Computed values

| Compound | Symmetry | Case | Method | Result | lab value |
|---|---|---|---|---|---|
| monoclinic AuAg$_2$Sn$_4$ | C2/m | - | PBEsol | lattice parameter along the a axis 13.12 Å; lattice constant b 4.392 Å; lattice parameter c 5.814 Å; mass per unit volume 9.253 g cm⁻³; mean nearest-neighbour distance 2.816 Å; β (conventional cell) 108.0 degrees | - |
| triclinic copper metavanadate (CuV$_2$O$_6$) | P$\bar{1}$ | under uniaxial strain of -2% in the [001] direction | HSE06 | lattice parameter along the a axis 3.613 Å; lattice constant b 5.074 Å; lattice parameter c 6.658 Å; mass per unit volume 3.715 g cm⁻³; mean nearest-neighbour distance 1.718 Å; shortest bond length from O to its first coordination sphere 1.630 Å | CuV2O6 (P-1): a = 3.543 Å (diffraction, on the paper's own axes) |
| tetragonal La$_2$P | I4/mmm | biaxially strained by -2.25% in the (001) plane | r2SCAN | lattice parameter along the a axis 4.293 Å; lattice parameter c 17.28 Å; mass per unit volume 6.440 g cm⁻³; mean nearest-neighbour distance 3.101 Å; shortest bond length from La to its first coordination sphere 3.035 Å; longest La bond length in the first coordination shell 3.192 Å | - |
| Ba2LaTaO6 | P21/c | +2.4% biaxial strain in the (010) plane | HSE06 | lattice parameter along the a axis 6.282 Å; lattice constant b 5.963 Å; lattice parameter c 10.77 Å; mass per unit volume 6.946 g cm⁻³; mean nearest-neighbour distance 2.188 Å; shortest bond length from La to its first coordination sphere 2.381 Å | - |